{"compound": "Ag2AlF5", "space_group": "P4/mmm", "method": "PBEsol", "average ε_∞": 2.731, "n_avg (long-wavelength limit, mean over directions)": 1.653}
{"compound": "InAlPAs", "space_group": "Cm", "method": "PBEsol", "remark": "doubtful", "average ε_∞": 10.49, "n_avg (long-wavelength limit, mean over directions)": 3.239}
{"compound": "TiGeO4", "space_group": "P63mc", "method": "PBEsol", "average ε_∞": 2.642}
{"compound": "ZrTiO4", "space_group": "I-4m2", "method": "PBE", "average ε_∞": 5.592}
{"compound": "ordered AlSb0.5As0.5", "space_group": "P-4m2", "method": "PBEsol", "remark": "doubtful", "average ε_∞": 11.41}
{"compound": "MgZnGe2O4", "space_group": "Pm", "method": "PBEsol", "average ε_∞": 5.006, "n_avg (long-wavelength limit, mean over directions)": 2.237}
{"compound": "ordered Cd0.8Hg0.2S", "space_group": "I-4m2", "method": "PBE", "remark": "doubtful", "average ε_∞": 7.428, "n_avg (long-wavelength limit, mean over directions)": 2.725}
{"compound": "Na4SeSO8", "space_group": "F222", "method": "r²SCAN", "average ε_∞": 2.288, "n_avg (long-wavelength limit, mean over directions)": 1.513}
{"compound": "LuYO3", "space_group": "Cm", "method": "PBEsol", "average ε_∞": 4.492, "n_avg (long-wavelength limit, mean over directions)": 2.119}
{"compound": "Al4PSb2As", "space_group": "Pmm2", "method": "PBEsol", "remark": "doubtful", "average ε_∞": 10.88, "n_avg (long-wavelength limit, mean over directions)": 3.299}
{"compound": "spinel sodium tungstate", "method": "PBEsol+U", "average ε_∞": 2.859, "n_avg (long-wavelength limit, mean over directions)": 1.691, "birefringence n_∥ − n_⊥ relative to the optic axis": 0.000, "experimental value": "refractive index = 1.679 (powder, at 589 nm, grain immersion)"}
{"compound": "CdInAlO4", "space_group": "R3m", "method": "PBE", "remark": "doubtful", "average ε_∞": 4.656, "n_avg (long-wavelength limit, mean over directions)": 2.158}
{"compound": "GaAlSe3", "space_group": "Cc", "method": "PBEsol", "average ε_∞": 7.470, "n_avg (long-wavelength limit, mean over directions)": 2.733}
{"compound": "ferroelectric LiNbO3", "space_group": "R3c", "method": "LDA", "average ε_∞": 5.611, "n_avg (long-wavelength limit, mean over directions)": 2.369, "birefringence n_∥ − n_⊥ relative to the optic axis": -0.011, "experimental value": "electronic permittivity = 4.5 (single crystal, at 1060 nm, square of refractive index at 1.06 um), refractive index = 2.21 (at 1550 nm), size of the birefringence = 0.09 (single crystal, at 589 nm)"}
{"compound": "YI3", "space_group": "R-3", "method": "PBE+D3(BJ)", "average ε_∞": 4.579, "n_avg (long-wavelength limit, mean over directions)": 2.140, "birefringence n_∥ − n_⊥ relative to the optic axis": -0.116}
{"compound": "antifluorite sodium oxide", "method": "PBEsol", "average ε_∞": 3.239, "n_avg (long-wavelength limit, mean over directions)": 1.800, "birefringence n_∥ − n_⊥ relative to the optic axis": 0.000}
{"compound": "Cs2PbGeCl6", "space_group": "Fm-3m", "method": "r²SCAN", "average ε_∞": 4.494, "n_avg (long-wavelength limit, mean over directions)": 2.120, "birefringence n_∥ − n_⊥ relative to the optic axis": 0.000}
{"compound": "ScNbN2Br2", "space_group": "Pmm2", "method": "PBE+D3(BJ)", "remark": "doubtful", "average ε_∞": 8.319, "n_avg (long-wavelength limit, mean over directions)": 2.884}
{"compound": "ordered Sn1.5Ge1.5N4", "space_group": "P-6", "method": "PBE", "remark": "doubtful", "average ε_∞": 6.581}
{"compound": "Li2CdGeS4", "space_group": "Pmn21", "method": "r²SCAN", "average ε_∞": 4.595, "n_avg (long-wavelength limit, mean over directions)": 2.143}
{"compound": "sodium metasilicate", "space_group": "Cmc21", "method": "PBEsol", "average ε_∞": 2.454, "n_avg (long-wavelength limit, mean over directions)": 1.567, "experimental value": "refractive index = 1.52 (orthorhombic, single listed value)"}
{"compound": "γ-Si3N4", "space_group": "Fd-3m", "method": "PBE", "average ε_∞": 5.306, "experimental value": "Si3N4 (amorphous): electronic permittivity = 3.8"}
{"compound": "In2AlGaP3As", "space_group": "Pmm2", "method": "r²SCAN", "average ε_∞": 9.365, "n_avg (long-wavelength limit, mean over directions)": 3.060}
{"compound": "ordered Hf0.75Ti0.25O2", "space_group": "C222", "method": "PBEsol", "average ε_∞": 4.693, "n_avg (long-wavelength limit, mean over directions)": 2.166}